{"formula": "AgSe", "case": "(110) slab, thickness ≈ 10 Å", "xc": "PBE", "work function [eV]": 5.8}
{"formula": "ordered WSe0.5Te1.5", "sg": "P3m1", "case": "Te-site Sb (site 3 of 3), site fraction 1/12", "xc": "r2SCAN", "remark": "doubtful: it includes the strain energy of another functional's geometry", "energy of substitution [eV]": 1.3}
{"formula": "(10-10) CoAg surface", "sg": "R-3m", "case": "t_film = 4.7 Å", "xc": "PBE", "avg. NN distance r_NN [Å]": 2.456, "film thickness (nucleus to nucleus) [Å]": 3.459, "shortest interatomic distance [Å]": 2.235}
{"formula": "AgCuNiSn", "sg": "F-43m", "case": "Sn-site Al, site fraction 1/8", "xc": "PBEsol", "unit-cell edge length a [Å]": 6.136, "⟨d_NN⟩ (dopant site, 8-fold coordination) [Å]": 2.572, "relative variation of the volume per atom [%]": -1.407}
{"formula": "SbVSe4", "sg": "P-6m2", "case": "vanadium-site Mo, site fraction 1/4", "xc": "SevenNet-0 (machine-learned potential)", "remark": "doubtful: it includes the strain energy of another functional's geometry", "energy of substitution [eV]": 0.0}
{"formula": "ordered Sr2.5Ca0.5NbO4", "sg": "I4/mmm", "xc": "PBEsol", "remark": "doubtful: the cell and its end members may not have kept one structure", "excess enthalpy over a mechanical mixture of Pm-3m Ca3NbO4 and Pm-3m Sr3NbO4 [meV/atom]": 10.42}
{"formula": "SrBiS2F", "sg": "P4/nmm", "case": "isolated sheet, 1-layer slab", "xc": "r2SCAN+D3(BJ)", "electron affinity χ [eV]": 4.1}
{"formula": "(001) ZnBi2O6 surface", "sg": "P42/mnm", "case": "t_film = 5.0 Å", "xc": "WC", "electron affinity χ [eV]": 6.1}
{"formula": "ordered In0.5Ga0.5Se", "sg": "Pm", "xc": "r2SCAN+D3(BJ)", "directionally averaged hole effective mass (harmonic mean) [m0]": 0.222}
{"formula": "InAl2As3", "sg": "P3m1", "case": "Pb substituting for Al (site 1 of 2), under -1% of biaxial strain in the (0001) plane ({111} on the underlying cubic axes), 1 in 8", "xc": "AM05", "calculated ε(lowest unoccupied) − ε(highest occupied) [eV]": 0.000}
{"formula": "TiWSi4", "sg": "F222", "case": "Ti-site Hf, site fraction 1/6", "xc": "AM05", "remark": "doubtful: it includes the strain energy of another functional's geometry", "energy of substitution [eV]": 0.5}
{"formula": "ordered WSe1.5Te0.5", "sg": "Pmn21", "xc": "r2SCAN", "remark": "doubtful: it includes the strain energy of another functional's geometry", "E_f [eV atom⁻¹]": -0.5}
{"formula": "(110) B2 MnPd surface", "sg": "Pm-3m", "case": "t_film = 13.0 Å", "xc": "PBEsol", "remark": "not the ground state", "E_surf [J m⁻²]": 1.6}
{"formula": "Bi2Ru2O7", "sg": "I41/amd", "case": "neutral H interstitial, 44-atom cell", "xc": "r2SCAN", "largest atomic shift in the host crystal [Å]": 0.288}
{"formula": "ZrPtS2Se2", "sg": "Pm", "case": "isolated sheet, 2-layer stack", "xc": "r2SCAN+D3(BJ)", "calculated lowest direct bandgap [eV]": 1.012}
{"formula": "(010) ZrWGe2Si2 surface", "sg": "Amm2", "case": "t_film = 9.5 Å", "xc": "PW91", "remark": "doubtful", "near-Fermi-level density of states (DOS, window half-width ≈ 0.2 eV) [states/eV per atom]": 0.586}
{"formula": "ordered In0.25Ga0.25Al0.5P", "sg": "Cm", "xc": "PBE", "shortest interatomic distance [Å]": 2.354}
{"formula": "(100) GeSiN2O surface", "sg": "P21", "case": "t_film = 9.6 Å", "xc": "PBEsol", "avg. NN distance r_NN [Å]": 1.682, "film thickness (nucleus to nucleus) [Å]": 8.072, "shortest interatomic distance [Å]": 1.605}
{"formula": "(0001) alpha-quartz silicon(IV) oxide surface", "sg": "P3221", "case": "t_film = 5.5 Å", "observed": "bulk SiO2 (P42/mnm): optical gap 8.75 eV (single crystal, 290 K, optical absorption threshold)", "xc": "PBEsol+D3(BJ)", "calculated lowest direct bandgap [eV]": 3.525}
{"formula": "1T-titanium(IV) selenide", "sg": "P-3m1", "observed": "volume 21.80 Å³/atom (diffraction)", "xc": "LDA", "mean atomic volume [Å3/atom]": 20}
{"formula": "ordered Hf0.5Ti0.5IrSi2", "sg": "Pm", "case": "Ir-site Pd (site 1 of 2), site fraction 1/8", "xc": "PBEsol", "energy of substitution [eV]": -0.1}
{"formula": "(11-20) PbSnSSe surface", "sg": "R3m", "case": "t_film = 6.3 Å", "xc": "PBEsol", "E_surf [J m⁻²]": 0.5}
{"formula": "(110) cubic aluminum monophosphide surface", "case": "t_film = 5.8 Å", "xc": "HSE06", "electron affinity χ [eV]": 5.1}
{"formula": "PdNb2S6", "sg": "C2/m", "xc": "r2SCAN+rVV10", "E_f [eV atom⁻¹]": -1.0}
{"formula": "HfZrGe2O8", "sg": "I-4", "xc": "MACE-MPA-0 (machine-learned potential)", "single-crystal elastic constant C44 [GPa]": 72.73, "ω_max(Γ) of the simulation cell [1/cm]": 728.9, "Poisson's ratio (Voigt–Reuss–Hill average)": 0.312, "longitudinal wave speed c_L in a polycrystal [km s⁻¹]": 6.869, "aggregate shear-wave velocity V_S [km s⁻¹]": 3.591, "Debye characteristic temperature from elastic data [K]": 542.6}
{"formula": "Cs3TaO8", "sg": "I-42m", "case": "N substituting for O (site 1 of 2), 1 in 16", "xc": "r2SCAN", "total spin magnetic moment of the cell [Bohr magnetons]": 1.001}
{"formula": "sulvanite-type copper tantalum sulfide", "case": "Cu-site Ni, site fraction 1/12", "xc": "PBEsol", "unit-cell edge length a [Å]": 5.430, "⟨d_NN⟩ (dopant site, 4-fold coordination) [Å]": 2.274, "relative variation of the volume per atom [%]": -0.594}
{"formula": "ordered PtSe1.5Te0.5", "sg": "P3m1", "case": "Se-site I (site 2 of 3), dopant: I, 16.7%", "xc": "optB88-vdW", "near-Fermi-level density of states (DOS, window half-width ≈ 0.4 eV) [states/eV per atom]": 0.423}
{"formula": "(110) tetragonal tungsten silicide surface", "case": "t_film = 6.8 Å", "xc": "PBEsol", "E_surf [J m⁻²]": 2.5}
{"formula": "RuCoSi2", "sg": "P4/mmm", "xc": "PBE", "near-Fermi-level density of states (DOS, window half-width ≈ 0.2 eV) [states/eV per atom]": 0.480, "mean carrier speed at the Fermi energy [10⁵ m/s]": 3.801}
{"formula": "ordered Mg0.5Zn0.5I2", "sg": "P2/m", "case": "isolated sheet, 1-layer slab", "xc": "PBE+D3(BJ)", "ionisation energy [eV]": 6.2}
{"formula": "CoCu", "sg": "P-6m2", "xc": "EAM (force field)", "mean atomic volume [Å3/atom]": 11}